Calculated properties

Crystal, Symmetry, Case, measured, Theory, Remark, Calculated E_g [eV]
α-ThSi2-type LaSi₂, -, -, "band gap = 0 eV (tetragonal, a metal, no gap)", LAK, -, 0.0
Na3AlF6, P21/c, -, -, r2SCAN+D3, -, 8.1
lacunar spinel GaSe₈V₄, No. 216, -, "band gap = 0.17 eV (cubic lacunar spinel, single crystal, 300 K, infrared reflectivity)", B3LYP, -, 1.2
HgF, I4/mmm, -, -, r2SCAN+D4, -, 1.7
AgTe, Pnma, on the r2SCAN+rVV10 structure, band gap = 0.73 eV (orthorhombic), HSE06, -, 0.8
Li4GeS4, Pnma, on the r2SCAN structure, band gap = 4.13 eV (orthorhombic), DD-r2SCANH with spin-orbit coupling, -, 4.5
Tb3Fe5O12, Ia-3d, -, -, r2SCANh, 4f levels left out, 2.7
KCu4AsS4, P21, on the r2SCAN structure, -, mTASK, -, 1.8
copper metaborate B₂CuO₄, -, -, "optical gap = 4.0 eV (roughly, the edge of charge-transfer absorption, at an unstated temperature)", HSE06, -, 3.8
CsCl-type CsI, -, using the r2SCAN-rVV10 relaxed structure, "band gap = 6.4 eV (B2 (CsCl type), at zero pressure)", B3LYP, -, 5.4
α-Ag₃O₄V, -, -, -, HSE06+D3, -, 2.1
tetragonal Cu₂Rb₂S₄Ti, No. 132, -, band gap = 2.19 eV (optical absorption), r2SCAN, -, 1.9